Calculated properties

formula & space group & system & experiment & theory & remark & result \\
\hline
disodium cyanamide (Na$_2$CN$_2$) & #12 & - & - & r2SCAN & - & elastic shear modulus 24 GPa; Young's modulus 62 GPa \\
molybdenum manganese boride (MoMn$_2$B$_4$) & #71 & (121) face & - & r2SCAN & - & WF 4.75 eV \\
MAB phase manganese aluminum boride & #65 & (061) face & - & r2SCAN & - & surface energy σ 1.95 J/m² \\
calcium scandium bismuth nitride (Ca$_6$ScBi$_3$N$_2$) & #139 & spin polarisation off & - & r²SCAN+rVV10 & - & elastic shear modulus 37.3 GPa; Young's modulus 91.1 GPa \\
Fr-Au compound FrAu & #221 & (211) face & - & r2SCAN & perhaps lowered by a distortion & surface energy σ 0.19 J/m² \\
α-Cu2P2O7 & C2/c & - & - & HSE06 & - & theoretical minimum direct band gap 4.34 eV \\
bismuth gallium chloride (BiGaCl$_6$) & #8 & - & - & rev-vdW-DF2 & - & formation energy -1.15 eV per atom \\
V-Pd-Au compound V$_3$PdAu$_2$ & #59 & - & - & r2SCAN & - & volume per atom 15.5 Å^3/atom \\
titanium(III) oxide (Ti$_2$O$_3$) & #71 & bands: r2scan, kelvin: 600 & - & r²SCAN+DMFT on the frontier bands at 600 K & - & instantaneous local magnetic moment along one axis from DMFT on the frontier bands 0.98 Bohr magnetons \\
cobalt germanide (Co$_4$Ge$_5$) & #12 & - & - & r2SCAN & - & magnetic moment 0.00 μB/atom \\
Zn4TiO5 & P-6m2 & - & - & r²SCAN+U & - & volume per atom 12.3 Å^3/atom \\
iridium oxide (IrO$_2$) & #136 & - & formation enthalpy -243 kJ/mol (298 K, Barin thermochemical tables) & r²SCAN+rVV10 & - & formation energy -0.99 eV per atom \\
lithium chromium vanadium oxide (Li$_2$CrVO$_4$) & #91 & - & - & r²SCAN+U & - & maximum on-site magnetic moment 2.39 Bohr magnetons; magnetization 0.17 T; energy of the lowest non-ferromagnetic order relative to the ferromagnetic state -53 meV per magnetic atom \\
BiGeS$_4$ & #1 & spin polarisation off & - & r²SCAN+rVV10 & - & theoretical band gap E$_g$ 1.49 eV \\
cobalt iridium sulfide (CoIr$_2$S$_5$) & #31 & - & - & r²SCAN+rVV10 & - & magnetic moment 0.03 μB/atom \\
Bi$_3$O$_2$S$_2$F & #107 & - & - & r²SCAN+rVV10 & - & formation energy -1.23 eV per atom \\